Calculated properties

wurtzite ZnO (P63mc), +1% uniaxial strain along [11-20], other dimensions held; DFT (PBEsol) (remark: without LO-TO splitting); ω_max(Γ): 525 1/cm [measured: ZnO (P63mc): highest zone-centre phonon 552 cm⁻¹ (the silent B1 mode, at 10 K, by inelastic neutron scattering, on a single crystal)]
ordered Mo0.5W0.5SSe (P-6m2); HSE06 hybrid DFT; theoretical lowest direct band-gap energy E_dir: 1.640 eV [measured: Mo0.5W0.5SSe (alloy, P63/mmc): optical gap 1.74 eV (nanostructure, UV-Vis absorbance)]
YGaN2 (Cm); MACE-MPA-0 (machine-learned potential); shear modulus (VRH average): 35.60 GPa; E_VRH: 95.84 GPa; Poisson's ratio (Voigt–Reuss–Hill average): 0.346; polycrystalline longitudinal sound velocity: 5.369 km/s; shear sound speed (polycrystalline): 2.604 km/s; θD from the mean sound velocity: 355.2 K
Al5InSb6 (P31m), -2% equibiaxial strain in (0001); DFT-LDA; theoretical band gap: 0.77 eV
In3GaAl2N6 (P3m1); PET-OMAD-S (machine-learned potential); bulk modulus B: 156 GPa
LaScTa2O8 (P2), on the lattice of YScTa2O8; DFT (PBEsol); average nearest-neighbour interatomic distance: 1.958 Å; average nearest-neighbor distance at the 6-coordinate La site: 2.341 Å
CoAgCuPd (P3m1), +2.4% biaxial strain in the (0001) plane, other dimensions held; DFT (PBE); mean density of states in a window of roughly ±0.4 eV centred on EF: 0.810 states/eV per atom; electron spin polarization in an energy window around EF: -60.40 %; largest local magnetic moment (spin contribution): 1.872 μ_B
HfWO4 (Cmmm), (001) plane strained biaxially by -1.5%, remaining dimensions unchanged; BLYP; mean density of states in a window of roughly ±0.2 eV centred on EF: 0.799 states/eV per atom; energy relative to the unstrained structure: 9.477 meV/atom; direction-averaged in-plane stress σip (positive for tension): -7.789 GPa
LiIO3 (P63), +1% uniaxial strain along [0001]; DFT (PBEsol); lowest ω_opt(Γ) (< 0 if imaginary): 108.6 1/cm; ε∞ (isotropic average): 4.037; polarization-averaged long-wavelength refractive index: 2.009; birefringence Δn (ne − no): -0.129 [measured: unstrained LiIO3 (P63): electronic permittivity 3.61 (in the basal plane, measured optical dielectric tensor); unstrained LiIO3 (hexagonal, P63): refractive index 1.883 (at 633 nm); unstrained LiIO3 (α, P63): size of the birefringence 0.15 (single crystal, approximate, no - ne)]
LuScAl4O8 (C2/m); PET-OMat-S (machine-learned potential); shear modulus (VRH average): 56.66 GPa; E_VRH: 151.7 GPa
In2B3Sb5 (R3m); DFT (PBE); mean density of states in a window of roughly ±0.2 eV centred on EF: 0.466 states/eV per atom
Fe5CoB6 (Amm2), +1.2% equibiaxial strain in (100); DFT (PBE); distance from iron to the furthest atom in its first coordination sphere: 2.176 Å; strain along the (100) plane normal: -1.171 %
Ba2ZnN2 (I4/mmm), -3% equibiaxial strain in (100); DFT (PBEsol) (remark: without LO-TO splitting); ω_max(Γ): 679 1/cm
B2 ruthenium aluminide, uniaxial ε_[001] = +1.6%, ε⊥ = 0; PET-MAD-S 1.6 (machine-learned potential) (remark: without LO-TO splitting); ω_max(Γ): 311 1/cm
In3NAs2 (Imm2), (001) plane strained biaxially by +3%, remaining dimensions unchanged; WC; energy relative to the unstrained structure: 19.56 meV/atom; direction-averaged in-plane stress σip (positive for tension): 4.116 GPa
ordered MoSSe0.75Te0.25 (P3m1), (0001) plane strained biaxially by +2.25%, remaining dimensions unchanged; DFT-LDA; theoretical band gap: 0.00 eV
ordered InP0.5As0.5 (P3m1), -0.5% uniaxial strain parallel to [0001]; GFN1-xTB (tight binding) (remark: without LO-TO splitting); ω_max(Γ): 328 1/cm
CrW2CN2 (Amm2), +1% uniaxial strain parallel to [100]; r2SCAN meta-GGA; mean density of states in a window of roughly ±0.2 eV centred on EF: 0.484 states/eV per atom; energy relative to the unstrained structure: 2.614 meV/atom; tension-positive uniaxial stress: 8.786 GPa
ordered Sn0.5Ge0.5Se0.25Te0.75 (Cm), -2% uniaxial strain parallel to [001]; HSE06@PBE; theoretical lowest direct band-gap energy E_dir: 0.661 eV
beta-germanium nitride (P63/m), (0001) plane strained biaxially by +2.4%, remaining dimensions unchanged; HSE06 hybrid DFT; theoretical lowest direct band-gap energy E_dir: 2.843 eV
KScSn2O6 (Amm2); DFT (PBEsol); cell volume per atom: 13.3 Å³ per atom
Ba3ZrTi2O9 (P4mm), at p = 20 GPa; rigid-ion Morse (force field); cell volume per atom: 12.3 Å³ per atom
Sn3CGe2 (P3m1); DFT-LDA; lowest ω_opt(Γ) (< 0 if imaginary): 43.84 1/cm
WMnS2Se2 (P3m1); rev-vdW-DF2; cell volume per atom: 18.4 Å³ per atom
LuMn4B3O10 (Cm); PBE+U; cell volume per atom: 11.1 Å³ per atom
Pb2ZrGeN4 (Cm), -3% biaxial strain in the (100) plane; DFT-LDA; directional harmonic mean hole mass ⟨1/mh*⟩⁻¹: 0.596 m_e; energy relative to the unstrained structure: 14.98 meV/atom; direction-averaged in-plane stress σip (positive for tension): -5.190 GPa
ordered WSe0.25Te1.75 (Pm), +3% equibiaxial strain in (001); r2SCAN meta-GGA; mean density of states in a window of roughly ±0.4 eV centred on EF: 0.288 states/eV per atom
PbGeSe2Te, 2D form; r2SCAN meta-GGA (remark: doubtful); work function Φ: 5.97 eV
HfAl (P-6m2); DFT (PBE); mean density of states in a window of roughly ±0.4 eV centred on EF: 0.942 states/eV per atom
Ta2NbSi6 (C222), -1% equibiaxial strain in (001); PET-OMat-S (machine-learned potential); cell volume per atom: 14.5 Å³ per atom
Ag2CuAl (P3m1), at p = 5 GPa; r2SCAN meta-GGA; cell volume per atom: 14.8 Å³ per atom
TlGaBi2 (P4/mmm); DFT (PBE); mean density of states in a window of roughly ±0.2 eV centred on EF: 0.472 states/eV per atom